First-principles data

Within DFT (PBEsol), cubic SrHfO3 is found to have a volume of 13.7 Å³/atom.
Within PET-MAD-S 1.6 (machine-learned potential), Y6ScInN8 (space group C2/m) (+2.4% uniaxial strain along [001]) is found to have an energy relative to the unstrained cell of 6.509 meV/atom and a uniaxial stress, positive in tension of 6.056 GPa.
cubic double perovskite Sr2GaTaO6 was studied in DFT (PBEsol), where its formation energy equals -2.88 eV/atom.
B4AlNP4 (space group R3m, rhombohedral) was studied in HSE06 hybrid DFT, where its calculated smallest direct gap equals 2.872 eV.
Within LAK, Sc2BN3 (space group P-3m1, trigonal) is found to have a calculated band gap of 0.63 eV.
Within DFT (PBEsol), perovskite MgGeO3 (+1.5% uniaxial deformation along [001]) is found to have an electron effective mass of 0.38 m_e.
wurtzite HgS (-3.6% uniaxial deformation along [11-20]) was studied in BLYP, where its lowest optical phonon at the zone centre (negative if imaginary) equals 24.61 cm⁻¹.
Within DFT (PBE), ordered In0.5Al0.5P (space group P-4m2, tetragonal) is found to have a hole mass (harmonic mean over directions) of 0.244 m_e.
ordered W0.75Mo0.25S1.5Se0.5 (space group Imm2, orthorhombic) ((010)-plane biaxial strain: +2%, cell clamped out of plane) was studied in PBE+D3(BJ), where its mean distance to the nearest neighbour equals 2.439 Å, its shortest distance from S to its first shell of neighbours equals 2.412 Å and its longest distance from S to its first shell of neighbours equals 2.429 Å.
HgClI (space group P-4m2) (+3% shear strain between [100] and [001]) was studied in HSE06@PBE, where its calculated band gap equals 1.64 eV.
Ag5CuSn2 (space group Pmm2) was studied in MACE-MPA-0 (machine-learned potential), where its bulk modulus equals 68 GPa.
Within DFT (PBE), CoAgBi4 intermetallic (space group P21/c, monoclinic) is found to have a volume of 26.4 Å³/atom.
Ga3Al4P2As5 (space group Cm, monoclinic) ((010)-plane biaxial strain: -3%, cell clamped out of plane) was studied in DFT (PBEsol), where its hole mass (harmonic mean over directions) equals 0.246 m_e, its energy relative to the unstrained cell equals 24.53 meV/atom and its mean in-plane stress, positive in tension equals -6.197 GPa.
Within r2SCAN meta-GGA, L10 FePd (under an applied pressure of 2.5 GPa) is found to have a magnetic moment of 1.74 μB/atom. Experiment gives FePd (disordered fcc, Fm-3m) at ambient pressure a saturation moment per atom of 1.5 μB (298 K, atomically disordered).
Within PBE0@PBE, 4H-SiC (-1% (11-20) biaxial strain) is found to have a calculated band gap of 3.78 eV. As measured, unstrained SiC (4H, P63mc) has a band gap of 3.28 eV (300 K).
Within DFT (PBE), ScGaAl4N6 (space group Cm) (remark: doubtful: it includes the strain energy of another functional's geometry) is found to have a formation energy of -1.27 eV/atom.
GeTiO4 (space group F-43m, cubic) was studied in revPBE, where its volume equals 23.7 Å³/atom.
Within SevenNet-0 (machine-learned potential), Fe3Co7 (space group Amm2) (+1% biaxial strain in the (001) plane) is found to have a volume of 11.1 Å³/atom.
ordered Ba0.5Ca0.5TiO3 (space group Fm-3m, cubic) was studied in PBE0, where its calculated band gap equals 3.95 eV.
tantalum vanadium carbide (Ta4VC5) (space group R-3m, rhombohedral) was studied in WC (remark: doubtful: it includes the strain energy of another functional's geometry), where its formation energy equals -0.67 eV/atom.
Al3Au intermetallic (space group Pm-3m, cubic) was studied in revPBE, where its density of states within about 0.2 eV of the Fermi level equals 0.364 states/eV per atom and its mean Fermi velocity equals 12.37 10⁵ m/s.
zirconium tungsten sulfide (ZrWS4) (space group P2/m, monoclinic) (under an applied pressure of 0.5 GPa) was studied in GFN1-xTB (tight binding) (remark: doubtful: it relaxed to a cell whose proportions differ from the given one's by over 8%), where its volume equals 18.8 Å³/atom.
Within DFT (PBEsol), δ2-MoN (-1.5% uniaxial deformation along [0001]) is found to have a density of states within about 0.2 eV of the Fermi level of 0.471 states/eV per atom, a mean Fermi velocity of 6.944 10⁵ m/s, an energy relative to the unstrained cell of 4.737 meV/atom and a uniaxial stress, positive in tension of -10.54 GPa.
Within DFT (PBEsol), ScInSiGeO7 (space group P1) is found to have a volume of 12.2 Å³/atom.
alpha-cristobalite SiO2 (space group P41212, tetragonal) was studied in DFT-LDA, where its volume equals 11.9 Å³/atom. In experiments on it, the volume is 14.27 Å³/atom (296 K, diffraction).
magnesium tin nitride (MgSnN2) (space group R3m, rhombohedral) was studied in r2SCAN meta-GGA (remark: doubtful: it includes the strain energy of another functional's geometry), where its formation energy equals -0.35 eV/atom.
Within SCAN, ordered Sn0.75Si0.25 (space group P3m1, trigonal) (-2.25% uniaxial deformation along [0001]) is found to have a density of states within about 0.2 eV of the Fermi level of 0.064 states/eV per atom.
Within DFT (PBE), chromium iron oxide (CrFe3O6) (space group R3, rhombohedral) (+1% (0001) biaxial strain) is found to have a largest spin moment on one atom of 3.484 μB, an energy relative to the unstrained cell of 2.036 meV/atom and a mean in-plane stress, positive in tension of 3.267 GPa.
ordered In0.5Ga0.5S (space group P-6m2, hexagonal) was studied in PBE+D3(BJ), where its lowest optical phonon at the zone centre (negative if imaginary) equals 27.25 cm⁻¹.
Within SevenNet-0 (machine-learned potential), InGaBAs3 (space group P3m1) is found to have a bulk modulus of 61 GPa.
Within AM05, C15 TaV2 (space group Fd-3m, cubic) (+2% uniaxial deformation along [001]) is found to have a volume of 14.7 Å³/atom. Experiment gives unstrained TaV2 (Fd-3m) a volume of 15.29 Å³/atom (diffraction).
ScGaSi2O7 (space group C2) (at 15 GPa) was studied in PET-OMAD-S (machine-learned potential), where its volume equals 10.0 Å³/atom.